DFT results

[DFT (PBE)] Ge5 Si3 Sn2 in Imm2, No. 44, ε_biax = -1% in the (001) plane: volume = 24.5 Å³/atom
[SevenNet-l3i5 (machine-learned potential)] CoPt3Ge4 in Pm, +0.75% biaxial strain in the (001) plane: volume = 16.0 Å³/atom
[DFT (PBEsol)] Ba4 O10 Ti3 in Cmce, No. 64: volume = 13.7 Å³/atom
[PW91] Cs3 Rb1 in Fm-3m, No. 225, ε_biax = +2% in the (111) plane: volume = 83.3 Å³/atom
[PET-OMat-S (machine-learned potential)] Mo5B2Si T2 phase, 5 GPa: volume = 12.5 Å³/atom; vs experiment: Mo5B2Si (I4/mcm) at ambient pressure: volume = 12.47 Å³/atom (diffraction)
[DFT-LDA] Pb2Ti2P3F3 in Pmmm: volume = 16.9 Å³/atom
[DFT (PBEsol)] YNbO4 in I-4m2, at 12 GPa: volume = 13.6 Å³/atom; vs experiment: YNbO4 (C2/c) at ambient pressure: volume = 12.22 Å³/atom (diffraction)
[DFT (PBEsol)] Ga1 In1 O6 Sc2 in R3, No. 146, -2.4% uniaxial deformation along [11-20]: volume = 11.3 Å³/atom